Simulation summary

monoclinic Ti2TaNbN4 (P2/m) (under 8 GPa pressure) was studied in PET-OMAD-S (machine-learned potential), where its volume equals 9.6 Å³/atom.

When Sb2S3 (Pnma) is measured, the volume is 24.25 Å³/atom (173 K, diffraction). Within LDA, monoclinic Sb2S3 (diantimony trisulfide) (C2/m) is found to have a volume of 22.9 Å³/atom.

In experiments on unstrained Al4C3 (R-3m), the volume is 11.42 Å³/atom (diffraction). Within SCAN, rhombohedral tetraaluminium tricarbide (under biaxial strain of +1.5% in the (0001) plane) is found to have a volume of 11.7 Å³/atom.

Within PET-MAD-S 1.6+D3(BJ) (machine-learned potential), ZnCdSn2O6 (R3) (+2.4% uniaxial strain along [0001]) is found to have a volume of 12.2 Å³/atom.

Within PET-MAD-S 1.6 (machine-learned potential), monoclinic Ge4Si3C (Cm) (under biaxial strain of -3.6% in the (001) plane) is found to have a volume of 17.8 Å³/atom.

Experiment gives TaC (Fm-3m) a volume of 11.04 Å³/atom (diffraction). Within optB88-vdW, WC-type tantalum(IV) carbide is found to have a volume of 11.6 Å³/atom.

Within r2SCAN+D3(BJ), hexagonal AsTe (P6_3/mmc) (initial structure: wurtzite) is found to have a volume of 30.9 Å³/atom.

Within PBE, orthorhombic ordered Zr0.25Ti0.75Si2 (Amm2) is found to have a volume of 15.0 Å³/atom.

Within MACE-MPA-0 (machine-learned potential), tetragonal RbVO2 (P4/mmm) is found to have a volume of 15.3 Å³/atom.

Within PBEsol, monoclinic CoNi3Cu2Sn2 (Pm) (under biaxial strain of +0.8% in the (010) plane) is found to have a volume of 12.9 Å³/atom.

Within PBE, orthorhombic Ni2Ge (dinickel germanide) (Pnma) (under biaxial strain of -1% in the (100) plane) is found to have a volume of 11.9 Å³/atom.

ZrTi3N4 (C2/m) (-0.75% uniaxial strain along [001]) was studied in PBE, where its volume equals 10.2 Å³/atom.

Within PBEsol, rhombohedral ZrTi2MoN4 (R3m) is found to have a volume of 10.0 Å³/atom.

TaWN2 (Pmm2) (-0.5% biaxial strain in the (010) plane) was studied in PBEsol, where its volume equals 10.3 Å³/atom.

monoclinic HfTaTi2Si4 (Pm) was studied in PET-OMAD-S (machine-learned potential), where its volume equals 15.1 Å³/atom.

As measured, W2CoB2 (Immm) at ambient pressure has a volume of 10.26 Å³/atom (diffraction). orthorhombic W2CoB2 (Immm) (under 2 GPa pressure) was studied in PBEsol, where its volume equals 10.0 Å³/atom.